HSE predicts that PbGeSi3 in R3m has a density of states within about 0.2 eV of the Fermi level of 0.089 states/eV per atom. HISS predicts that Al4CO4 in Cmc21 has a computed band gap of 5.87 eV. r²SCAN predicts that CaAu2InS4 in I-42m has a computed band gap of 0.00 eV. GGA-PBEsol predicts that SnHfCd2O6 in R3 (biaxial ε∥ = -3%, (0001) plane) has a static permittivity of 17.7. rev-vdW-DF2 predicts that SiC in P-6m2 (+1% uniaxial strain along [11-20]) has a volume of 13.9 Å³ per atom. As measured, unstrained SiC (51-layer polytype, R3m) has a volume of 10.34 Å³/atom (diffraction). r²SCAN predicts that W5Nb4 in C2/m has a volume of 16.7 Å³ per atom. GGA-PBEsol predicts that Ga2Ru3Ta in P4/mmm has an energy of formation of -0.44 eV per atom. SevenNet-0 (machine-learned potential) gives Pd2Ta3 in I4/mmm (biaxial ε∥ = -2%, (001) plane) a lowest optical phonon at the zone centre (negative if imaginary) of 76.43 cm⁻¹.